Formula, Symmetry, Case, Method, Volume [Å³/atom], experiment
HfN, No. 194, at 5 gigapascals, PET-OMAD-S (machine-learned potential), 11, HfN (Fm-3m) at ambient pressure: volume 11.53 Å³/atom (diffraction)
ordered Cd₀.₅Hg₀.₅S, No. 115, +1% axial strain in the [110] direction, GGA-PBEsol, 25, -
ordered Ba₂Zr₀.₅Ti₀.₅SnO₆, No. 139, -1% (100) biaxial strain, GGA-PBEsol, 14, -
ordered Ge₀.₂₅Si₀.₇₅O₂, No. 10, -2.4% axial strain in the [100] direction, PET-OMat-S (machine-learned potential), 8, -